Calculated properties

## RhIrB2 [P-6m2]
r2SCAN, Reuss's bound at 300 K results
r2SCAN-calculated K_Reuss at 300 K: 290.9 GPa

## BaNi2 [P21/m]
r2SCAN+rVV10, Reuss's bound at 300 K results
r2SCAN-calculated K_Reuss at 300 K: 18.7 GPa

## Hf2Co2SnSb [P-4m2]
r2SCAN, Reuss's bound at 300 K results
r2SCAN-calculated K_Reuss at 300 K: 135.8 GPa

## LiBiSe2 [Fd-3m]
r2SCAN+rVV10, Reuss's bound at 300 K results
r2SCAN-calculated K_Reuss at 300 K: 38.1 GPa

## AlRhO3 [C2/m]
r2SCAN, Reuss's bound at 300 K results
r2SCAN-calculated K_Reuss at 300 K: 193.3 GPa

## K6Mg3As4S12 [I-43d]
r2SCAN, Reuss's bound at 300 K results
r2SCAN-calculated K_Reuss at 300 K: 15.9 GPa

## MgP2N4 [R-3]
r2SCAN, Reuss's bound at 300 K results
r2SCAN-calculated K_Reuss at 300 K: 194.7 GPa

## YB4 [P4/mbm]
r2SCAN, Reuss's bound at 300 K results
r2SCAN-calculated K_Reuss at 300 K: 175.7 GPa
experiment: bulk modulus = 185 GPa (powder, high-pressure X-ray diffraction)

## MgNi2Sb [Fm-3m]
r2SCAN, Reuss's bound at 300 K results
r2SCAN-calculated K_Reuss at 300 K: 115.2 GPa

## tetragonal YC2
r2SCAN, Reuss's bound at 300 K results
r2SCAN-calculated K_Reuss at 300 K: 108.0 GPa

## Ni2B [I4/mcm]
r2SCAN, Reuss's bound at 300 K results
r2SCAN-calculated K_Reuss at 300 K: 260.3 GPa
experiment: bulk modulus = 236.8 GPa (powder, high-pressure X-ray diffraction)

## MgAl2S4 [I-4]
r2SCAN, Reuss's bound at 300 K results
r2SCAN-calculated K_Reuss at 300 K: 43.3 GPa

## monoclinic Sr2SiO4
r2SCAN, Reuss's bound at 300 K results
r2SCAN-calculated K_Reuss at 300 K: 86.0 GPa

## Sc3Al5O12 [Ia-3d]
r2SCAN, Reuss's bound at 300 K results
r2SCAN-calculated K_Reuss at 300 K: 185.1 GPa

## V4Mn3Al [R3m]
r2SCAN, Reuss's bound at 300 K results
r2SCAN-calculated K_Reuss at 300 K: 92.5 GPa

## Sc6IrO12 [R-3]
r2SCAN, Reuss's bound at 300 K results
r2SCAN-calculated K_Reuss at 300 K: 171.2 GPa